DFT results

TiNbSi2As2 in P4mm, No. 99 by HISS => minimum optical phonon frequency ω_min at the Γ point (imaginary modes negative) 116.7 1/cm
hexagonal CdTe, +1.5% shear strain between [11-20] and [1-100] by HSE06 => calculated energy gap 1.51 eV; vs experimental value: CdTe (P63mc): band gap 1.47 eV (film, UV-Vis absorption)
SnPtS2Te2 in P3m1, No. 156 by rVV10 (remark: doubtful: it relaxed to a cell whose proportions differ from the given one's by over 8%) => cell volume per atom 25.6 A^3/atom
ScAgF4 in P4/mmm, No. 123 by PBEsol => cell volume per atom 12.5 A^3/atom
B2 CoAl in Pm-3m, No. 221, +2.4% shear strain between [110] and [001] by TM => DOS within ~0.2 eV of E_F 0.424 states/eV per atom, average v_F 3.061 10⁵ m/s, strain energy 3.224 meV per atom, shearing stress (τ) 3.928 GPa
ordered Ga0.5Al1.5NAs in Cmm2, No. 35 by r2SCAN => density ρ 4.303 g/cm^3, nearest-neighbor distance averaged over all atoms 2.091 Å, cell parameter a 7.061 Å, cell length b 7.174 Å, lattice constant c 5.006 Å, average of the 5 shortest interatomic distances from the As site 2.581 Å
GaAl2As2P in Cm by PBEsol => polycrystalline longitudinal sound velocity 5.894 km s⁻¹, shear sound speed (polycrystalline) 3.343 km s⁻¹, Debye temperature from elastic constants 395.3 K
Ga2Se2S in Cm, No. 8, -4.5% biaxial strain in the (100) plane by r2SCAN+D3(BJ) (remark: doubtful) => average in-plane stress (tensile positive) -6.741 GPa
ordered In0.25Al0.75P0.25As0.75 in Pmm2, No. 25, -2% uniaxial strain along [010] by r2SCAN+D3(BJ)-ATM => minimum optical phonon frequency ω_min at the Γ point (imaginary modes negative) 59.95 1/cm, mean high-frequency relative permittivity 8.626, direction-averaged n(0) 2.937
ordered MgS0.5Te0.5 in I-42d, No. 122 by r2SCAN0 => calculated direct band gap 4.414 eV
Ga3AlSb4 in Pm by HSE06 => calculated direct band gap 0.783 eV
SnGe2SiO8 in P-4 by PBEsol (remark: without LO-TO splitting) => maximum zone-center phonon frequency (no LO-TO splitting) 982 1/cm
Co2NiGe2 in R3m by PET-OMat-S (machine-learned potential) => minimum optical phonon frequency ω_min at the Γ point (imaginary modes negative) 117.4 1/cm
chalcopyrite-type ZnGeP2, +3.38% shear strain between [100] and [001] by r2SCAN+D3(BJ) => strain energy 5.081 meV per atom, shearing stress (τ) 2.458 GPa
HfRu2Sb in P4/mmm, No. 123 by MS2 => cell volume per atom 16.3 A^3/atom
ordered In0.8Ga0.2P0.8As0.2 in Imm2, No. 44 by PET-OMat-S (machine-learned potential) => Debye temperature from elastic constants 294.6 K
2H-WS2 in P63/mmc, -0.75% biaxial strain in the (0001) plane by vdW-DF3-opt2 => strain energy 2.158 meV per atom, average in-plane stress (tensile positive) -2.274 GPa
HfTi2Hg3 in P4/mmm, No. 123 by PBEsol => elastic stiffness coefficient c33 139.4 GPa, elastic stiffness coefficient c44 83.04 GPa, Poisson's ratio (Hill) 0.363, polycrystalline longitudinal sound velocity 3.710 km s⁻¹, shear sound speed (polycrystalline) 1.721 km s⁻¹, Debye temperature from elastic constants 217.1 K
TiCuGa2 in P4/mmm, No. 123 by PBEsol => orientation-averaged ρλ product 13.83 10⁻¹⁶ Ω m², resistivity–mean free path product in the basal plane 16.52 10⁻¹⁶ Ω m², (ρλ)_c 10.42 10⁻¹⁶ Ω m², Poisson's ratio (Hill) 0.259, polycrystalline longitudinal sound velocity 5.598 km s⁻¹, shear sound speed (polycrystalline) 3.190 km s⁻¹
L21 Co2MnSb, at 6 GPa by SCAN+rVV10 => net magnetization 1.50 Bohr magnetons per atom
ordered Sc0.5Al0.5N in R-3m, No. 166, at 8 GPa by DD-r2SCANH => calculated direct band gap 3.928 eV
Mo2RuAl in P4mm, No. 99, on the lattice of Mo2RuCu by LDA => DOS within ~0.2 eV of E_F 0.768 states/eV per atom, average v_F 3.318 10⁵ m/s
Zr3Mo in Immm, No. 71 by r2SCAN (remark: without LO-TO splitting) => maximum zone-center phonon frequency (no LO-TO splitting) 191 1/cm
HfTi3C2N2 in Pmmm by PBEsol => E_f -1.43 eV per atom